DFT results

Na2PdC2 (P-3m1); PBE0; theoretical width of the largest electronic gap close to E<sub>F</sub>: 2.173 eV; theoretical occupied-unoccupied gap: 2.173 eV; vs experiment: smallest direct gap = 2.09 eV (powder, diffuse reflectance)
hcp Rh (P63/mmc), (0001) surface, 6.5 Å film; LDA; work function Φ: 5.7 eV; vs experiment: Rh (Fm-3m): work function = 4.98 eV (thermionic emission)
orthorhombic SnSiO<sub>4</sub> (F222, orthorhombic); SevenNet-l3i5+D3(BJ) (machine-learned potential); mean atomic volume: 17 Å³ per atom
monoclinic In<sub>2</sub>GaAl<sub>2</sub>P<sub>5</sub> (Cm, monoclinic); PBEsol; hole eff. mass (directional harmonic avg.): 0.255 m0; polycrystalline shear modulus in the Voigt-Reuss-Hill approximation: 40.73 GPa; Hill-averaged Young's modulus: 104.0 GPa; Poisson's ratio (Hill): 0.277; empirically estimated Vickers hardness: 6.150 GPa
ferroelectric LiTaO3 (R3c), (11-20) surface, 10.3 Å film; PBEsol; specific surface energy: 1.3 J m-2
B1 RbF; LAK; effective mass of electrons: 0.47 m0
monoclinic CSi<sub>3</sub> (P2/m, monoclinic); PBE; electronic DOS in a window of about ±0.4 eV centered on the Fermi energy: 0.164 states/eV per atom
monoclinic YScSiO<sub>5</sub> (C2, monoclinic), Cl<sub>O</sub> (site 3 of 10), 1 of 20 replaced; r2SCAN; length of lattice vector a: 14.16 Å; b lattice parameter: 6.638 Å; c lattice constant: 10.30 Å; d<sub>avg</sub> (doped site to nearest atom): 2.134 Å; volumetric strain based on volume per atom: 2.547 %
tetragonal BiCuSeO (P4/nmm, tetragonal); PBE; heat of formation: -0.7 eV/atom
trigonal MnNbP<sub>2</sub> (P-3m1, trigonal), (10-10) surface, film thickness 11.3 Å; PET-OMat-S (machine-learned potential); specific surface energy: 1.4 J m-2
tetragonal TiCu<sub>2</sub>Al (P4mm, tetragonal), (110) surface, film thickness 8.3 Å; PBEsol; electronic DOS in a window of about ±0.2 eV centered on the Fermi energy: 0.882 states/eV per atom
6R-CaSi<sub>2</sub> (R-3m, rhombohedral), (11-20) surface, film thickness 7.7 Å; PW91; electronic DOS in a window of about ±0.2 eV centered on the Fermi energy: 0.307 states/eV per atom